Simulation summary

PBEsol run on trigonal Zn2HgMg3Te6 (P3m1, trigonal) finished: volume per atom = 32 Å³ per atom
PET-OMAD-S (machine-learned potential) run on tetragonal ordered NaMg0.5Zn0.5As (P-4m2, tetragonal) finished: volume per atom = 22 Å³ per atom
rev-vdW-DF2 run on monoclinic ordered HfSe1.5Te0.5 (Cm, monoclinic), pressurized to 2 GPa finished: volume per atom = 25 Å³ per atom
HSE06 run on NiSi2 (Fm-3m) finished: volume per atom = 13 Å³ per atom [measured: volume = 13.17 Å³/atom (diffraction)]
AM05 run on monoclinic aluminum orthovanadate (C2/m, monoclinic) finished: volume per atom = 11 Å³ per atom
r2SCAN run on InGaAl2Sb4 (Cm) finished: volume per atom = 31 Å³ per atom
HSE06 run on rhombohedral Pb3Mg2S3Se2 (R-3m, rhombohedral), (10-10) biaxial strain, ε = -2% finished: volume per atom = 24 Å³ per atom
TM run on Mg2SnGeO6 (R3) (remark: doubtful: the cell isn't fully relaxed) finished: volume per atom = 11 Å³ per atom